Computed values

Calculations on Cs3FeO4 in Imm2 with r2SCAN+U yield a volume of 23.3 Å³/atom.
With r2SCAN+rVV10, we obtain for RbPaF6 in Cmme a volume of 18.4 Å³/atom. When it is measured, the volume is 17.73 Å³/atom (diffraction).